Calculated properties

At the DFT (PBEsol) level, a neutral La monovacancy (V_{La}) (6-fold site) in tetragonal Al2GaLa5 in I4/mcm (32-atom host supercell, chemical potentials taken from the elemental phases) shows a defect formation enthalpy ΔH_f of 1.4 eV.
According to r2SCAN meta-GGA, Cs4AgAuBi2 in C2/m has a ρ_calc of 5.863 g/cm3, a mean nearest-neighbor separation of 3.265 Å, an average distance from Au to its 2 nearest neighbors of 2.757 Å and an average distance from Ag to its 2 nearest neighbors of 2.765 Å.
At the DFT-LDA level, RuB2 in Pmmn shows a cell volume per atom of 9 A^3/atom. Experiment gives RuB2 (Pmmn) a volume of 8.97 Å³/atom (diffraction).
According to DFT-LDA, monoclinic MoSc5N6 in C2/m has an electronic density of states near the Fermi level (within about 0.4 eV) of 0.367 states/eV per atom.
At the r2SCAN meta-GGA level, a Nb-for-Zr substitution (Nb_{Zr}) in tetragonal CuNiZr4 in I422 (substitution level 1/16) shows an a-axis length of 6.562 Å, a c-axis lattice parameter of 5.137 Å, an average distance from the dopant site to its 15 nearest neighbors of 3.136 Å and a relative variation of the volume per atom of -1.111 %.
According to HSE06 hybrid DFT, W substituting for Ge in GeSe2 in I-42d (1 in 10) has an a-axis length of 6.011 Å, a c-axis lattice parameter of 9.673 Å, an average distance from the dopant site to its 4 nearest neighbors of 2.355 Å and a relative variation of the volume per atom of 1.582 %.
At the r2SCAN meta-GGA level, a Ni-for-Pd substitution (Ni_{Pd}) (site 1 of 2) in tetragonal Pd3Hf5 in P4/mmm (substitution level 1/12) shows an electronic density of states near the Fermi level (within about 0.4 eV) of 0.741 states/eV per atom.
At the DFT (PBEsol) level, tetragonal MoNb2 in I4/mmm shows a cell volume per atom of 17 A^3/atom.
At the r2SCAN+D4 level, Be substituting for Si (site 4 of 8) in 24R-SiC in R3m (12.5% Be) shows a calculated HOMO-LUMO gap of 0.000 eV.
At the DFT (PBEsol) level, a Ge-for-O substitution (Ge_{O}) (next to 2 Si) in hexagonal Bi2Si3O9 in P63/m (substitution level 1/18) (remark: doubtful: the cells may differ in a second way, such as a distortion that only some of them made, so their differences needn't come from the stated change) shows an average distance from the dopant site to its 2 nearest neighbors of 2.190 Å.
According to DFT (PBEsol), a Pb-for-Cu substitution (Pb_{Cu}) in chalcopyrite GaCuTe2 ((001)-oriented, in-plane biaxial strain of +2%, 1 of 8 sites doped) has an a-axis length of 6.104 Å, a c-axis lattice parameter of 12.10 Å, an average distance from the dopant site to its 4 nearest neighbors of 3.034 Å and a relative variation of the volume per atom of 3.677 %.
According to r2SCAN meta-GGA, a Ru-for-Cu substitution (Ru_{Cu}) in ilmenite-type VCuO3 in R-3 (substitution level 1/8) has a total magnetic moment per cell of 1 Bohr magnetons and a max. atomic spin moment m_s of 0.531 Bohr magnetons.